Calculated properties

compound	symmetry	case	theory	remark	atomic volume [Å^3/atom]	expt.
orthorhombic Mo<sub>4</sub>W<sub>3</sub>	Fmm2, #42	+0.8% strain applied along the [001] axis	DFT-PBEsol	-	16	-
monoclinic Fe<sub>8</sub>MnPt<sub>3</sub>	P2/m, #10	-	PET-OMat-S (machine-learned potential)	not the ground state	13	-
MnSn2TaO8	Immm	-	DFT-PBEsol	-	12	-
monoclinic Mo<sub>6</sub>Ta<sub>2</sub>W	C2/m, #12	-	PET-OMat-S (machine-learned potential)	-	16	-
cubic In<sub>2</sub>Sn	Fm-3m, #225	-	DFT-PBEsol	-	30	-
tetragonal CaCrRh<sub>2</sub>	P4/mmm, #123	-	DFT-PBEsol	-	16	-
rhombohedral Al<sub>3</sub>CoTa<sub>2</sub>	R-3m, #166	-	SevenNet-l3i5 (machine-learned potential)	-	15	-
C12H12CrO6	R3	at 1.5 GPa	r²SCAN+D3(BJ)	-	9	C12H12CrO6 (R3) at ambient pressure: volume = 10.30 Å³/atom (293 K, diffraction)
monoclinic C<sub>3</sub>Ge<sub>4</sub>Si<sub>6</sub>Zr	Cm, #8	-	SevenNet-0 (machine-learned potential)	doubtful: it relaxed to a cell whose proportions differ from the given one's by over 8%	15	-
cubic TaTi<sub>2</sub>	Fd-3m, #227	-	DFT-PBEsol	-	17	-
monoclinic As<sub>5</sub>B<sub>6</sub>Sb	Pm, #6	(100) in-plane biaxial strain of -2%	hybrid DFT (HSE06)	-	14	-
tetragonal In<sub>5</sub>IrYb	P4/mmm, #123	-	LAK	-	24	volume = 22.57 Å³/atom (diffraction)